Computed values

## WC-type MoP
GW (G0W0 from PBE) results
theoretical band gap: 0.00 eV
observed: band gap 0 eV (a metal, no gap)

## Cu2SrO2 (space group I41/amd)
LDA results
theoretical band gap: 1.65 eV
observed: band gap 3.3 eV (298 K)

## Li2InBr3 (space group P-4m2), at 4 GPa
DD-r2SCANH results
theoretical band gap: 4.36 eV

## Ga2AgNaTe4 (space group I-4), -0.75% biaxial strain in the (001) plane
r2SCAN results
theoretical band gap: 1.21 eV

## AuNaICl (space group R3m)
evGW@r2SCAN results
theoretical band gap: 5.71 eV

## Al2ZnHf (space group P4/mmm)
HSE06 results
theoretical band gap: 0.00 eV

## NbHfO4 (space group I-4m2), at 16 GPa
HSE06 results
theoretical band gap: 0.00 eV

## Tl2YCsI6 (space group R3)
r2SCAN results
theoretical band gap: 3.36 eV

## Nb3Mo3Al2 (space group Pmm2)
HSE06 results
theoretical band gap: 0.00 eV

## HgNaSe (space group C2/m)
DD-PBE0 results
theoretical band gap: 2.30 eV

## Cu4NbMg (space group F-43m), on the lattice of MgZrCu4
HSE06 results
theoretical band gap: 0.00 eV

## CaTl2I4 (space group C2/m), -1.2% uniaxial strain along [010]
GW (G0W0 from r2SCAN) results
theoretical band gap: 3.91 eV